Computed values

With r2SCAN+rVV10, we obtain for Ir3Te5Se in P31m a volume per atom of 24 A^3/atom.
With r2SCAN+rVV10, we obtain for Pt₂OCl₂ in I4₁/amd, no. 141 a volume per atom of 20 A^3/atom.
As measured, SrCaGe (Pnma) has a volume of 30.77 Å³/atom (diffraction). Calculations on SrCaGe in Pnma with HSE06 hybrid DFT yield a volume per atom of 31 A^3/atom.
Calculations on LiV₃Au₂H₄ in P4/mmm, no. 123 with DFT (PBEsol) yield a volume per atom of 9 A^3/atom.